Calculated properties

SnHfS4 (space group C2/m, no. 12)
functional: rev-vdW-DF2
volume: 22.7 Å³/atom

normal spinel Mg2TiO4 (space group Fd-3m)
functional: LDA
volume: 10.2 Å³/atom

ZrSn3S4Se4 (space group P-3m1, no. 164)
functional: r2SCAN+D3(BJ)
formation energy: -0.82 eV/atom

spinel Y2CdSe4 (space group Fd-3m)
functional: PBE
computed smallest direct gap: 0.598 eV

In5P4As (space group Imm2, no. 44)
functional: PBE0
computed smallest direct gap: 1.518 eV

Pb5CdO6, two-dimensional crystal, +1% uniaxial strain in its plane, at right angles to a shortest lattice vector
functional: HSE06@PBE
computed band gap: 3.25 eV

scheelite hafnium germanate
functional: PBEsol
volume: 10.2 Å³/atom
experiment: volume = 10.34 Å³/atom (diffraction)

AlGa2In2Sb5 (space group Imm2, no. 44), -3% biaxial strain in the (001) plane
functional: PBE+D3(BJ)
remark: doubtful
energy relative to the unstrained cell: 13.48 meV/atom

PbTaS3Te (space group P3m1, no. 156), at 0.5 GPa
functional: PBE+D3(BJ)
density of states within about 0.2 eV of the Fermi level: 0.495 states/eV per atom

W3NbS8 (space group Pmm2, no. 25)
functional: rev-vdW-DF2
density of states within about 0.4 eV of the Fermi level: 0.276 states/eV per atom

LuAlMgO4 (space group I4mm, no. 107)
functional: LDA
volume: 10.4 Å³/atom

GeSiO4 (space group C222_1, no. 20), +2% uniaxial strain along [001]
functional: r²SCAN
computed band gap: 4.83 eV

nickel oxide (space group R-3m, no. 166)
functional: r²SCAN
largest spin moment on one atom: 1.565 μB
experiment: ordered moment = 2 μB (rhombohedral, for Ni, neutron diffraction)

Sn4SSeTe2 (space group Pm)
functional: LDA
hole mass (harmonic mean over directions): 0.178 m_e

TiHfBaSrO6 (space group P4/mmm, no. 123), on the lattice of SrBaHfZrO6
functional: r²SCAN
computed band gap: 2.02 eV

Mg2Zn (space group I4/mmm)
functional: PBE
density of states within about 0.2 eV of the Fermi level: 0.328 states/eV per atom
mean Fermi velocity: 11.65 10⁵ m/s